Calculated properties

When Ti2NbCN2 (I4mm) (on the lattice of Hf2NbCN2) is calculated with GGA-PBEsol, the mean distance to the nearest neighbour is 2.166 Å and the mean distance from the Ti site to its 6 nearest neighbours is 2.242 Å. In the lab, ScB2 (P6/mmm) shows a formation enthalpy of -307 kJ/mol, or -1.061 eV/atom (AlB2 type, solution calorimetry). When AlB2-type scandium diboride is calculated with PET-OMAD-S (machine-learned potential), the formation energy is -0.9 eV per atom. We ran GGA-PBEsol on BaCu2O2 (I4/mmm, no. 139) and found that its formation energy is -1.0 eV per atom. Measurements on NaNCO (R3m) at ambient pressure find a volume of 13.93 Å³/atom (diffraction). We ran WC on NaNCO (R3m, no. 160) (at 2 GPa) and found that its volume is 13 Å³ per atom. Measurements on KAs4O6I (P6/mmm) find a = 5.27, c = 9.157 Å (diffraction). We ran r²SCAN on KAs4O6I (P6/mmm, no. 191) and found that its density is 4.145 g/cm³, its mean distance to the nearest neighbour is 2.077 Å, its lattice constant a is 5.295 Å, its lattice constant c is 9.265 Å and its mean distance from the I site to its 24 nearest neighbours is 3.822 Å. When Ti2CuAl (P3m1, no. 156) is calculated with EAM (force field), the shear modulus (Hill average) is 29.75 GPa, the Young's modulus (Hill average) is 80.22 GPa, the elastic constant C11 is 137.7 GPa, the elastic constant C12 is 82.76 GPa, the elastic constant C13 is 53.72 GPa and the elastic constant C33 is 139.6 GPa. When TiWRhCu (P4mm, no. 99) is calculated with r²SCAN, the resistivity times mean free path, ρλ (in the basal plane) is 10.67 10⁻¹⁶ Ω m² and the resistivity times mean free path, ρλ (along c) is 20.91 10⁻¹⁶ Ω m². We ran GGA-PBE on zincblende zinc(II) sulfide (+2.4% biaxial strain in the (001) plane) and found that its lowest optical phonon at the zone centre (negative if imaginary) is 251.9 cm⁻¹. We ran PW91 on rock-salt BaS (Fm-3m) and found that its hole mass (harmonic mean over directions) is 0.597 m_e. We ran LDA (VWN) on ordered Ba0.5Sr0.5F2 (P4/mmm, no. 123) and found that its theoretical band gap is 6.3 eV. When AlBP2 (P-4m2, no. 115) (+2% uniaxial strain along [100]) is calculated with PBE+D3, the volume is 16 Å³ per atom. When Cd2ZnSeTe2 (I-4m2, no. 119) is calculated with r²SCAN, the hole mass (harmonic mean over directions) is 0.218 m_e.